Crystal	Symmetry	Case	Functional	Remark	Result	experiment
Sb2SSeTe	Pm	sheet, 2 layers	PBE+D3(BJ)	doubtful	CBM depth below vacuum 4.4 eV	-
CuPt-type Ga2AsSb(11-20)	-	4.2 Å thick film	PBEsol	-	VBM depth below vacuum 5.0 eV	-
Si3Sn	No. 115	point defect As_Si (next to 4 Si), doped at 1 in 24, biaxially strained by +1.6% in the (001) plane	PBE	-	unit-cell parameter a 4.128 Å; c 5.713 Å; mean dopant–neighbour distance over the 4 closest atoms 2.514 Å; relative change in mean atomic volume -0.122 %	-
Al2InGa3Sb6	No. 157	point defect Pb_Ga, substitution level 1/9	r2SCAN+rVV10	doubtful	energy of substitution 1.1 eV	-
Ga3SeS2	No. 12	-	LDA	-	theoretical band gap E_g 0.9 eV	-
MgZn4S5	No. 160	point defect P_S (site 2 of 5), with 6.67% phosphorus	HSE06	-	theoretical largest eigenvalue gap in the neighborhood of the Fermi level 1.652 eV; theoretical HOMO-LUMO energy gap ΔE_HL 1.066 eV; net spin magnetisation per cell 1 μ_B; maximum site-projected spin moment 0.326 μ_B	-
Mo4SSe4Te3	No. 6	-	rev-vdW-DF2	-	volume 22 Å³ per atom	-
TaSiAs	P4/nmm	(100) surface, 7.0 Å film	PBE	-	electronic density of states near the Fermi level (within about 0.2 eV) 0.643 states/eV per atom	-
MgZnSe2(11-20)	No. 156	8.2 Å thick film	PBEsol	-	mean distance to the closest neighbouring atom 2.433 Å; film thickness t from the outermost nuclear positions 6.695 Å; min. internuclear distance 2.365 Å	-
SnGeSi4	Imm2	-	HSE06@PBE	-	theoretical largest eigenvalue gap in the neighborhood of the Fermi level 0.977 eV; theoretical HOMO-LUMO energy gap ΔE_HL 0.977 eV	-
ZrGaH3	Cmcm	-	SevenNet-0 (machine-learned potential)	-	softest optical mode frequency at q = 0 (negative if unstable) -228.3 1/cm	-
TaRhTe4	No. 31	2D form, 2-layer	PBE	-	theoretical band gap E_g 0.0 eV	-
TiHfCN(11-20)	No. 160	7.9 Å thick film	PBE	-	surface energy γ 3.0 J/m^2	-
BaSrNbTiO6	No. 129	-	MACE-MPA-0 (machine-learned potential)	-	volume 13 Å³ per atom	-
GaSb	No. 119	point defect Sn_Ga, with 6.25% tin	PBE	-	electronic density of states near the Fermi level (within about 0.4 eV) 0.410 states/eV per atom	-
GeSiO4	P321	-	PBEsol	-	volume 17 Å³ per atom	-
Hf3ZrN4(100)	No. 44	6.2 Å thick film	PBE	doubtful: it includes the strain energy of another functional's geometry	surface energy γ 2.7 J/m^2	-
FeTi2S4	No. 12	-	PBEsol	-	unit-cell parameter a 12.23 Å; lattice constant b 3.319 Å; c 5.671 Å; density 4.528 g/cc; mean distance to the closest neighbouring atom 2.294 Å; β (conventional cell) 117.0 degrees	a = 12.943, b = 3.437, c = 5.953 Å (powder, on the paper's own axes), density 3.95 g/cm³ (heideite)
MgAgAs-type ScAuSn(110)	-	6.9 Å thick film	r2SCAN	-	mean distance to the closest neighbouring atom 2.767 Å; film thickness t from the outermost nuclear positions 5.117 Å; min. internuclear distance 2.688 Å	-
CsKBr2(11-20)	No. 166	9.9 Å thick film	WC	doubtful: it includes the strain energy of another functional's geometry	surface energy γ 0.2 J/m^2	-
AgCuIn4	I422	-	MACE-MPA-0 (machine-learned potential)	-	softest optical mode frequency at q = 0 (negative if unstable) 50.49 1/cm	-
Ag2GeS3	No. 36	-	r2SCAN	-	formation enthalpy -0.3 eV per atom	formation enthalpy -198 kJ/mol (298 K, EMF)
Sb2FeGaO6	No. 146	point defect Ge_Sb (site 2 of 2), substitution level 1/6	PBE	-	net spin magnetisation per cell 14 μ_B; maximum site-projected spin moment 3.927 μ_B	-
Sn2SSe	No. 166	neutral point defect v_S, 32-atom cell, μ_i = μ_i(pure element)	PET-OMat-S (machine-learned potential)	-	E_f 1.7 eV	-